DFT results

r2SCAN meta-GGA predicts that Y3HfAs4 in Cmmm, No. 65 has a mean atomic volume of 23 Å^3/atom.
r2SCAN meta-GGA predicts that Sc2CoNiC in P4/mmm, No. 123 has a mean atomic volume of 14 Å^3/atom.
r2SCAN meta-GGA gives V2Fe2Co in Cmc21 a mean atomic volume of 12 Å^3/atom.
r2SCAN meta-GGA gives ordered Ba0.75Sr0.125Ca0.125 in Amm2, No. 38 a mean atomic volume of 62 Å^3/atom.
r2SCAN meta-GGA predicts that Zr2NiZn in P4/mmm has a mean atomic volume of 17 Å^3/atom.
r2SCAN meta-GGA gives CaPbAc2O6 in P21/c, No. 14 a mean atomic volume of 16 Å^3/atom.
r²SCAN+U+rVV10 gives MgMn3Cl8 in R-3m, No. 166 a mean atomic volume of 23 Å^3/atom.
r2SCAN meta-GGA gives Ti6IrPt5 in C2/m, No. 12 a mean atomic volume of 15 Å^3/atom.
r2SCAN meta-GGA gives La4PtSn8 in Pmm2, No. 25 a mean atomic volume of 29 Å^3/atom.
r2SCAN meta-GGA predicts that Sc4Cu2AgGa in R-3m, No. 166 has a mean atomic volume of 18 Å^3/atom.
r²SCAN+rVV10 predicts that Cs2RbTl3Br6 in C2/m, No. 12 has a mean atomic volume of 40 Å^3/atom.
r2SCAN meta-GGA gives Sr2Au7Ge in P-4m2, No. 115 a mean atomic volume of 22 Å^3/atom.
r2SCAN meta-GGA predicts that CrMn2Ir in P4/mmm has a mean atomic volume of 14 Å^3/atom.
r²SCAN+rVV10 predicts that NdBrCl2 in P21/m has a mean atomic volume of 26 Å^3/atom.
r²SCAN+rVV10 predicts that PuCl2 in P-3m1 has a mean atomic volume of 26 Å^3/atom.
r2SCAN meta-GGA gives Na2Mg2O3 in P21/c a mean atomic volume of 13 Å^3/atom.
r²SCAN+rVV10 gives Cs2BeBr4 in Pnma a mean atomic volume of 34 Å^3/atom.
r²SCAN+U predicts that Y2MnSnO6 in R3, No. 146 has a mean atomic volume of 13 Å^3/atom.
r²SCAN+rVV10 predicts that C18H10F2N2O4 in P21/c, No. 14 has a mean atomic volume of 10 Å^3/atom. When it is measured, the volume is 10.41 Å³/atom (293 K, diffraction).
r²SCAN+rVV10 gives Ba4TiP4 in P-43n, No. 218 a mean atomic volume of 32 Å^3/atom. Experimentally, Ba4TiP4 (P-43n) has a volume of 31.70 Å³/atom (diffraction).
r2SCAN meta-GGA predicts that MgNi6As3P in P-6m2, No. 187 has a mean atomic volume of 13 Å^3/atom.
r2SCAN meta-GGA gives PbGa12O19 in P63/mmc a mean atomic volume of 10 Å^3/atom.
r2SCAN meta-GGA predicts that CaCu2GeS4 in I-42m has a mean atomic volume of 20 Å^3/atom.
r2SCAN meta-GGA predicts that Ca2Pt2Si in Fdd2, No. 43 has a mean atomic volume of 21 Å^3/atom.
r²SCAN+rVV10 gives Ra5SiI5 in C2/m a mean atomic volume of 50 Å^3/atom.
r2SCAN meta-GGA predicts that KNaSn2F6 in R3, No. 146 has a mean atomic volume of 18 Å^3/atom.
r2SCAN meta-GGA gives PtAu7 in Fm-3m, No. 225 a mean atomic volume of 17 Å^3/atom.
r2SCAN meta-GGA predicts that SrLaPt2P2 in P63/mmc has a mean atomic volume of 22 Å^3/atom.
r2SCAN meta-GGA predicts that ordered AuIn0.5Ga0.5 in P21/m, No. 11 has a mean atomic volume of 20 Å^3/atom.
r2SCAN meta-GGA predicts that YSc4Pd5 in P4/mmm, No. 123 has a mean atomic volume of 19 Å^3/atom.
r²SCAN+rVV10 gives Cs2MnTaS4 in Fddd, No. 70 a mean atomic volume of 31 Å^3/atom.
r²SCAN+U gives RbCeSn2Br8 in P-1 a mean atomic volume of 39 Å^3/atom.